compound	space group	case	functional	remark	result	measured
Cs2TiWCl6	#164	-	r²SCAN	-	N(E) within ~0.2 eV of EF 0.253 states/eV per atom	-
TlAsGe2N4	#82	-	GGA-PBEsol	-	N(E) within ~0.2 eV of EF 0.691 states/eV per atom	-
α-PbF2	#62	+3.6% biaxial strain in the (001) plane	GGA-PBEsol	-	εzz (z normal to the (001) plane) -3.015 %	-
SnGeSeTe	#6	-0.8% uniaxial strain along [010]	GLLB-SC	-	calculated direct band gap 0.969 eV	-
β-Ge3N4	#176	-	PET-OMAD-S (machine-learned potential)	-	cell volume per atom 12.4 Å³/atom	-
Ba2BiTaO6	P4/mmm	-	GGA-PBE	doubtful: it includes the strain energy of another functional's geometry	E_form -2.35 eV per atom	-
RbPbBr3	Pm-3m	at 2 GPa	HSE06@PBE	-	calculated direct band gap 1.217 eV	-
Rb4Au7Sn2	#166	+1.5% uniaxial strain along [0001], other dimensions held	GGA-PBEsol	-	N(E) within ~0.4 eV of EF 0.252 states/eV per atom; strain energy 1.338 meV atom⁻¹; uniaxial tensile stress (negative in compression) 0.971 GPa	-
RuIrGeSi	P4mm	-1% biaxial strain in the (001) plane	GGA-PBE	-	N(E) within ~0.2 eV of EF 0.436 states/eV per atom; Fermi velocity averaged over the Fermi surface 5.419 10⁵ m/s; strain energy 2.394 meV atom⁻¹; mean in-plane stress σ∥ (positive = tensile) -3.289 GPa	-
HfSnS4	#156	+0.75% shear strain between [1-100] and [11-20]	rev-vdW-DF2	-	strain energy 0.198 meV atom⁻¹; shear stress component 0.387 GPa	-
Ge3As4	#215	-	DFT-LDA	-	shear modulus (VRH average) 30.51 GPa; aggregate Young's modulus Y (VRH) 77.48 GPa; elastic stiffness c11 88.27 GPa; elastic stiffness c12 39.93 GPa; elastic stiffness c44 35.65 GPa; Poisson's ratio νH in the Hill approximation 0.270	-
alpha-Si3N4	P31c	+3% biaxial strain in the (11-20) plane, other dimensions held	GGA-PBEsol	-	directionally averaged hole effective mass (harmonic mean) 1.484 m_e; strain energy 30.85 meV atom⁻¹; mean in-plane stress σ∥ (positive = tensile) 14.91 GPa	-
MgZn3O4	I-42m	-1.5% biaxial strain in the (001) plane	SevenNet-l3i5 (machine-learned potential)	-	cell volume per atom 12.3 Å³/atom	-
GaScO3	#167	on the lattice of InScO3	MACE-MPA-0 (machine-learned potential)	without LO-TO splitting	highest-frequency Γ mode without LO–TO splitting 572 1/cm	-
HgBiO2	#12	-	PBE+D3(BJ)	-	volumetric mass density 9.460 g/cm^3; average nearest-neighbor distance ⟨dNN⟩ 2.219 angstrom; lattice parameter a 13.24 angstrom; unit-cell edge length b 3.608 angstrom; unit-cell parameter c 6.585 angstrom; β angle of the conventional unit cell 99.81 degrees	-
AuAg2Sn3	#65	-	GGA-PBE	-	N(E) within ~0.2 eV of EF 0.376 states/eV per atom	-
PdS2	#61	-0.8% biaxial strain in the (001) plane	PBE+D3(BJ)	-	lattice parameter a 5.466 angstrom; unit-cell edge length b 5.531 angstrom; unit-cell parameter c 7.229 angstrom; volumetric mass density 5.183 g/cm^3; average nearest-neighbor distance ⟨dNN⟩ 2.161 angstrom; minimum first-shell distance around Pd 2.324 angstrom	PdS2 (Pbca): a = 5.46, b = 5.541, c = 7.531 Å (diffraction, on the paper's own axes); unstrained PdS2 (Pbca): density = 4.75 g/cm³
BeCd2HgTe4	#25	-	DFT-LDA	-	E_form -0.19 eV per atom	-
AgCuPdSn	#160	-	r²SCAN	-	N(E) within ~0.2 eV of EF 0.314 states/eV per atom	-
ZnWF6	#148	-	GGA-PBE	-	cell volume per atom 14.3 Å³/atom	-
Ba3HfSn2O9	#123	-1% biaxial strain in the (001) plane	HSE06@PBE	-	calculated direct band gap 3.563 eV	-
AgReO4	I41/a	+2.4% biaxial strain in the (100) plane	WC	-	strain energy 3.576 meV atom⁻¹; mean in-plane stress σ∥ (positive = tensile) 1.556 GPa	-
InGaAlSb3	#156	-2.4% biaxial strain in the (0001) plane	GGA-PBEsol	-	cell volume per atom 29.5 Å³/atom	-
LaYO3	#156	-	GGA-PBE	-	cell volume per atom 15.2 Å³/atom	-